First-principles data

BaBeGeO4 (Pna21); HSE06; calculated bandgap energy: 5.66 eV
Hf$_8$O$_{15}$F$_2$ (P$\bar{1}$, No. 2); HSE06; calculated bandgap energy: 5.78 eV
CuAlSn2P4 (I-4); r2SCAN+rVV10; calculated density: 4.30 g/cm³; energy above the convex hull of competing phases: 0 meV per atom; E$_{coh}$ per atom: 3.90 eV/atom
Co$_3$TlO$_6$ (Cmcm, No. 63); r2SCAN; average volume per atom: 11.4 Å³ per atom
PbAl$_3$CdAs$_5$ (P1, No. 1); r2SCAN+rVV10; magnetic moment: 0.00 μB per atom
Al2SbAs (Pmn21); HSE06; calculated minimum direct band gap: 1.47 eV; calculated band gap with SOC: 1.37 eV
Zr$_2$KN$_3$ (I4/mmm, No. 139); r2SCAN; calculated density: 4.63 g/cm³; energy above the convex hull of competing phases: -120 meV per atom; E$_{coh}$ per atom: 5.98 eV/atom
alpha-GaPO4 (P3121); HSE06; calculated bandgap energy: 6.63 eV [lab value: band gap 7.1 eV]
Mg3(SO4)2(SeO4) (I41/amd); r2SCAN; bulk modulus B$_0$: 98 GPa
Sc$_{13}$Ge$_{16}$ (Cmmm, No. 65); r2SCAN; enthalpy of formation: -0.76 eV/atom
Ti$_5$HfN$_4$ (C2/m, No. 12); r2SCAN; bulk modulus B$_0$: 216 GPa
Cu6Cd6Al5SnS18 (Pm), no spin; r2SCANh; calculated bandgap energy: 0.71 eV
Zr4TiN (C2/c); r2SCAN; enthalpy of formation: -0.68 eV/atom
AuInO2 (R-3m); r2SCAN+rVV10; shear modulus of elasticity: 35 GPa; elastic modulus: 96 GPa
La2AcS4 (Cmcm); PBEsol; shear modulus of elasticity: 29 GPa; elastic modulus: 76 GPa
GaInAs$_2$ (Pmc2$_1$, No. 26); r2SCAN with spin-orbit coupling; r2SCAN VBM valley splitting: 0.000 meV
SiAs$_2$Te$_4$(210) surface (P4$_2$/m, No. 84); r2SCAN+rVV10; E$_{surf}$: 0.14 J m⁻²
Ga$_3$Sc$_8$Ca$_3$S$_{16}$ (R$\bar{3}$m, No. 166); r2SCAN+rVV10; magnetic moment: 0.00 μB per atom
La4Ni13Br (R-3m); r2SCAN; calculated density: 7.29 g/cm³; energy above the convex hull of competing phases: 56 meV per atom; E$_{coh}$ per atom: 4.67 eV/atom; N(E$_F$): 0.53 per eV per atom
Fe3Rh2Ga (P-3m1); r2SCAN; maximum local magnetic moment: 3.19 Bohr magnetons; μ_0M_s: 1.45 T; modulus of the electron spin polarization P(E$_F$): 37 %; energy gain of the FM state over the most stable alternative spin configuration: 79 meV per magnetic atom
Y2MgHfS6 (P21/c); r2SCAN; average volume per atom: 21.1 Å³ per atom
La$_3$Ge$_2$Si (Pnma, No. 62); r2SCAN; enthalpy of formation: -0.88 eV/atom
BiNaKS$_2$ (Pc, No. 7); an optimally tuned hybrid with spin-orbit coupling; calculated bandgap energy: 2.41 eV
GdAl7Nb8O32 (Pm); HSE06; calculated bandgap energy: 4.87 eV
Na3AgY4CdF18 (P3); r2SCAN; enthalpy of formation: -3.71 eV/atom
Ti6CN5 (C2/m); r2SCAN; average volume per atom: 9.6 Å³ per atom
BaCu2GeS4 (P3121); r2SCAN; enthalpy of formation: -0.97 eV/atom
Ta$_9$HfO$_{25}$ (P$\bar{1}$, No. 2); r2SCAN (remark: the magnetic order is undecided); magnetic moment: 0.03 μB per atom
RhScSi (Pnma, No. 62); r2SCAN; calculated density: 6.12 g/cm³; energy above the convex hull of competing phases: -78 meV per atom; E$_{coh}$ per atom: 5.89 eV/atom; N(E$_F$): 0.35 per eV per atom
CsCl-type BeCu(210) surface; r2SCAN; workfunction: 4.66 eV
pyrochlore Pt$_2$Lu$_2$O$_7$(110) surface; r2SCAN; IP: 4.66 eV
Ga$_3$CuNi$_2$Y$_6$Lu$_6$Ge$_6$ (Pm, No. 6); r2SCAN (remark: the magnetic order is undecided); magnetic moment: 0.05 μB per atom